Q: What does optB88-vdW give for PtS₂ (platinum disulfide) (space group P3̄m1, No. 164) (uniaxial strain ∥ [11̄00]: +2%) (remark: without LO-TO splitting)?
A: The highest zone-center phonon frequency is 334 cm-1.
Measurements on PtS2 (P-3m1) find a highest zone-centre phonon of 343 cm⁻¹ (film, Raman).

Task: estimate the PET-OMat-S (machine-learned potential) result for cobalt nickel silicide (Co₃Ni₂Si₁₀) (space group R3̄m, No. 166) (remark: without LO-TO splitting).
Answer: highest zone-center phonon frequency 382 cm-1

Task: estimate the PET-OMat-S (machine-learned potential) result for intermetallic RuNiAl₂ (space group P4/mmm, No. 123) (biaxially strained by -3% in the (001) plane) (remark: without LO-TO splitting).
Answer: highest zone-center phonon frequency 364 cm-1

Q: What does PBE give for magnesium zinc oxide (MgZnO₂) (space group P3m1, No. 156) (biaxially strained by +1% in the (0001) plane) (remark: without LO-TO splitting)?
A: The highest zone-center phonon frequency is 508 cm-1.